Calculated properties

Task: estimate the HSE06 result for SiTeS [#12].
Answer: calculated least direct gap 2.55 eV

Task: estimate the rev-vdW-DF2 result for MoSi2-type Ti<sub>2</sub>Zn.
Answer: volume 16.0 Å³/atom

Task: estimate the r2SCAN, for the best-conducting or the mean polarisation result for Pr<sub>3</sub>Pd<sub>7</sub>As<sub>4</sub> [#12] (remark: above a zero of ε1 at 0.81 eV that is too damped to count).
Answer: energy of the lowest plasmon for the best-conducting or the mean polarisation 13.75 eV

Task: estimate the the Boltzmann equation for a metal (r2SCAN, scaled by Ziman's formula, with PBEsol's spin-orbit correction) result for IrAuIn<sub>4</sub> [#123].
Answer: phonon-limited resistivity at 77 K by Ziman's formula in r2SCAN, with any correction for spin-orbit coupling 2.48 μΩ cm

Q: What does r2SCAN give for Ti<sub>5</sub>CuSb<sub>3</sub> [#193]?
A: The shear modulus is 77 GPa and the Young's modulus is 192 GPa.

Q: What does r2SCAN+rVV10 give for CaZn<sub>2</sub>Te<sub>3</sub> [#9]?
A: The lattice thermal conductivity in its best direction at 300 K by the Boltzmann equation in r2SCAN is 0.90 W/(m K).

Q: What does r2SCAN, from the Fermi surface give for Pd<sub>5</sub>InAl<sub>2</sub> [#139]?
A: The mean plasma frequency is 6.04 eV.

Q: What does B3LYP, of the electrons alone, at long wavelengths give for chalcopyrite AgAlS<sub>2</sub>?
A: The birefringence is 0.066 and the refractive index is 2.210.
In the lab, AgAlS2 (I-42d) shows a refractive index of 2.3 (chalcopyrite).

Task: estimate the Boltzmann equation in r2SCAN+rVV10 result for GaGe<sub>2</sub>As [#122].
Answer: share of the lattice thermal conductivity that is tunnelling between modes in r2SCAN with dispersion forces at 300 K 1.10 %, ratio of the best direction's lattice thermal conductivity to the worst's at 300 K by the Boltzmann equation in r2SCAN 1.12, lattice thermal conductivity in its worst direction at 300 K by the Boltzmann equation in r2SCAN 24.94 W/(m K), mean width of the phonons, as a share of their frequency, in r2SCAN with dispersion forces at 300 K 0.6 % and mean lattice thermal conductivity at 300 K by the Boltzmann equation in r2SCAN 27.02 W/(m K)

Task: estimate the G0W0@PBEsol result for orthorhombic Fe3B [Pnma].
Answer: lifetime of electrons at 2 eV by G0W0 from PBEsol 3.0 fs, inelastic mean free path of electrons at 2 eV by G0W0 from PBEsol 0.6 nm, inelastic mean free path of electrons at 5 eV by G0W0 from PBEsol 0.4 nm, lifetime of holes at 2 eV by G0W0 from PBEsol 3.1 fs, inelastic mean free path of holes at 2 eV by G0W0 from PBEsol 0.3 nm and ratio of majority to minority electrons' paths at 2 eV by G0W0 from PBEsol 11.42

Q: What does r2SCAN give for Hf<sub>8</sub>C<sub>2</sub>N<sub>3</sub> [#12]?
A: The net moment is 0.00 μB/atom.

Q: What does HSEsol give for B1 CaPo?
A: The calculated band gap is 1.99 eV.

Q: What does r2SCAN+D4 give for zircon-type LuVO4 [I41/amd]?
A: The calculated least direct gap is 3.33 eV.
When it is measured, the band gap is 3.79 eV (normal-incidence reflectance maximum).

Q: What does AMSET without the carriers' screening of phonons (r2SCAN's bands fitted to HSE06's, with spin-orbit coupling) give for Cu<sub>2</sub>CdSiSeS<sub>3</sub> [#8]?
A: The mobility of electrons at 600 K by AMSET is 93 cm²/(V s), the peak power factor with electrons at 600 K by AMSET is 4.9 μW/(cm K²), the Seebeck coefficient with 10¹⁹ electrons per cm³ at 600 K by AMSET is -200 μV/K, the peak figure of merit with electrons at 600 K for an assumed lattice is 0.25, the mobility of electrons at 600 K by AMSET along the second-best axis is 94 cm²/(V s) and the rate at which polar phonons scatter electrons in the pure crystal at 600 K is 75.8 per ps.

Q: What does r2SCAN+rVV10 give for Ge<sub>3</sub>MoO<sub>6</sub> [#15]?
A: The net moment is 0.00 μB/atom.

Task: estimate the r2SCAN's bands fitted to HSE06's (with spin-orbit coupling) result for BiSb<sub>3</sub>Te<sub>6</sub> [#6].
Answer: band gap of the bands used, in HSE06 with spin-orbit coupling 0.13 eV

Task: estimate the AMSET without the carriers' screening of phonons (r2SCAN's bands fitted to HSE06's, with spin-orbit coupling) result for Ag<sub>2</sub>ZnIn<sub>2</sub>S<sub>5</sub> [#8].
Answer: mobility of holes at 900 K by AMSET 5 cm²/(V s), peak power factor with holes at 900 K by AMSET 4.1 μW/(cm K²), Seebeck coefficient with 10¹⁹ holes per cm³ at 900 K by AMSET 438 μV/K, peak figure of merit with holes at 900 K for an assumed lattice 0.32, mobility of holes at 900 K by AMSET along the second-best axis 2 cm²/(V s) and rate at which polar phonons scatter holes in the pure crystal at 900 K 338.5 per ps

Q: What does r2SCAN give for the (110) surface of Ir3Cu [Pm-3m]?
A: The surface energy is 2.25 J/m2.

Task: estimate the HSE06 result for ordered Mg<sub>0.2</sub>Cd<sub>0.8</sub>S [#82].
Answer: energy of formation -0.93 eV/atom

Q: What does r2SCAN give for pyrochlore Y<sub>2</sub>Ru<sub>2</sub>O<sub>7</sub>?
A: The calculated band gap is 0.14 eV.

Q: What does r2SCAN give for Ni4SiB [Pnma]?
A: The volume is 9.7 Å³/atom.

Task: estimate the G0W0 with spin-orbit coupling result for Ca<sub>5</sub>Al<sub>2</sub>As<sub>6</sub> [#55].
Answer: calculated band gap 1.21 eV

Task: estimate the HSE06, of the electrons alone, at long wavelengths result for weberite-type La<sub>3</sub>TaO<sub>7</sub>.
Answer: birefringence 0.017 and refractive index 2.044

Q: What does r2SCAN give for Fe<sub>8</sub>Co<sub>2</sub>Ga (010) [#12]?
A: The work function is 3.83 eV.

Q: What does r2SCAN give for Ca<sub>2</sub>BiF (001) [#14]?
A: The surface energy is 0.44 J/m2.

Task: estimate the Boltzmann equation in the hybrid HSE06 result for GePN<sub>3</sub> [#4].
Answer: share of the lattice thermal conductivity that is tunnelling between modes at 300 K by the Boltzmann equation in HSE06 0.12 %, ratio of the lattice thermal conductivity in HSE06 at 300 K in the best direction to that in the worst 1.31, lattice thermal conductivity in HSE06 at 300 K in the worst direction 50.42 W/(m K), mean width of the phonons, as a share of their frequency, in HSE06 at 300 K 0.5 % and mean lattice thermal conductivity at 300 K by the Boltzmann equation in HSE06 57.67 W/(m K)

Q: What does r2SCAN give for scheelite-type CaSeO<sub>4</sub>?
A: The electronic permittivity by r2SCAN is 3.10.

Q: What does r2SCAN give for Ca<sub>3</sub>Au<sub>2</sub>Zn<sub>2</sub>P<sub>4</sub> [#164]?
A: The shear modulus is 41 GPa and the Young's modulus is 103 GPa.

Task: estimate the Boltzmann equation in r2SCAN+U+rVV10 result for PbCuAsO<sub>4</sub> [#2].
Answer: share of the lattice thermal conductivity that is tunnelling between modes at 300 K by the Boltzmann equation in r2SCAN+U 10.11 %, lattice thermal conductivity in its worst direction at 300 K by the Boltzmann equation in r2SCAN+U 1.33 W/(m K), ratio of the best direction's lattice thermal conductivity to the worst's at 300 K by the Boltzmann equation in r2SCAN+U 1.95, mean width of the phonons, as a share of their frequency, at 300 K by the Boltzmann equation in r2SCAN+U 2.69 % and mean lattice thermal conductivity at 300 K by the Boltzmann equation in r2SCAN+U 1.84 W/(m K)

Task: estimate the Boltzmann equation in r2SCAN+U+rVV10 result for Y<sub>3</sub>VO<sub>6</sub> [#148] (remark: without scattering by spins).
Answer: lattice thermal conductivity in its worst direction at 300 K by the Boltzmann equation in r2SCAN+U 4.98 W/(m K), ratio of the best direction's lattice thermal conductivity to the worst's at 300 K by the Boltzmann equation in r2SCAN+U 1.08, mean lattice thermal conductivity at 300 K by the Boltzmann equation in r2SCAN+U 5.24 W/(m K) and mean lattice thermal conductivity in r2SCAN+U with dispersion forces at 300 K in grains of 20 nm 2.68 W/(m K)

Task: estimate the r2SCAN result for Sc<sub>3</sub>Ru<sub>2</sub>Au [#123].
Answer: energy of formation -0.75 eV/atom

Q: What does DD-RSH-CAM with spin-orbit coupling give for beta-Ge<sub>3</sub>N<sub>4</sub> [#176]?
A: The calculated band gap is 4.42 eV.